How well do first-principles methods describe La2MoTe3O12 (Pnma)?

Volume
- experiment: 16.18 Å³/atom (293 K, diffraction)
- calculated, r2SCAN: 16.37 Å³/atom
- calculated, r2SCAN+D4: 15.35 Å³/atom